Simulation summary

Ni2CoFe [Pmm2] by MEAM (force field) -> cell volume per atom 11.3 A^3/atom
Ge5C3 [P-43m] by r2SCAN meta-GGA -> cell volume per atom 14.5 A^3/atom
ordered Si0.5Ge0.5 [Pm] by GGA-PBEsol -> cell volume per atom 21.9 A^3/atom
PtLaGe [I4_1md] by SevenNet-l3i5 (machine-learned potential) -> cell volume per atom 23.4 A^3/atom
NaI [Fm-3m] by PET-OMat-S+D3(BJ) (machine-learned potential) -> cell volume per atom 32.2 A^3/atom [experimental value: volume = 33.90 Å³/atom (diffraction)]
LaPtSb [F-43m] by GGA-PBEsol -> cell volume per atom 25.8 A^3/atom
titanium(IV) telluride [C2/m] by PBE+D3(BJ) -> cell volume per atom 25.1 A^3/atom [experimental value: TiTe2 (P-3m1): volume = 26.76 Å³/atom (diffraction)]
Sb2SeTe2 [R3m] by DFT-LDA -> cell volume per atom 29.6 A^3/atom [experimental value: Sb2SeTe2 (R-3m): volume = 30.32 Å³/atom (302 K, diffraction)]
cubic zirconium trialuminide by EAM (force field) -> cell volume per atom 18.4 A^3/atom [experimental value: ZrAl3 (I4/mmm): volume = 17.26 Å³/atom (diffraction)]
NiLiOS [P3m1] by PET-OMat-S (machine-learned potential) (remark: doubtful: it relaxed to a cell whose proportions differ from the given one's by over 8%) -> cell volume per atom 11.8 A^3/atom
CrLaGe3 [P6_3/mmc] by GGA-PBEsol -> cell volume per atom 18.4 A^3/atom [experimental value: volume = 19.20 Å³/atom (295 K, diffraction)]
Sn2SiGeO8 [Immm] by DFT-LDA -> cell volume per atom 10.1 A^3/atom
3R-gallium(II) selenide by r2SCAN+D4 -> cell volume per atom 24.7 A^3/atom [experimental value: GaSe (P63/mmc): volume = 24.13 Å³/atom (diffraction)]
AgInSSe [R3m] by GGA-PBEsol -> cell volume per atom 20.4 A^3/atom
B1 ferrous oxide by SevenNet-l3i5 (machine-learned potential) -> cell volume per atom 10.2 A^3/atom [experimental value: volume = 10.12 Å³/atom (298 K, diffraction)]
Si3Ge2Sn [Imm2] by GGA-PBEsol -> cell volume per atom 23.1 A^3/atom
TiHf3La4O14 [R-3m] by MACE-MPA-0 (machine-learned potential) -> cell volume per atom 14.0 A^3/atom
molybdenum(IV) selenide [P2_1/m] by rev-vdW-DF2 -> cell volume per atom 21.0 A^3/atom
SnBa [Cmcm] by GGA-PBEsol -> cell volume per atom 38.5 A^3/atom [experimental value: volume = 38.53 Å³/atom (diffraction)]
platinum(IV) sulfide [P-3m1] by PET-OMat-S+D3(BJ) (machine-learned potential) -> cell volume per atom 17.3 A^3/atom [experimental value: volume = 18.26 Å³/atom (diffraction)]
AgAu2 [Immm] by GGA-PBEsol -> cell volume per atom 16.8 A^3/atom
AuZr2 [I4/mmm] by GGA-PBE -> cell volume per atom 21.3 A^3/atom [experimental value: volume = 20.52 Å³/atom (diffraction)]
delafossite RhCuO2 by PET-OMAD-S (machine-learned potential) -> cell volume per atom 11.5 A^3/atom [experimental value: volume = 11.71 Å³/atom (diffraction)]
Cr2WNbN2 [P4/nmm] by SevenNet-l3i5 (machine-learned potential) -> cell volume per atom 11.1 A^3/atom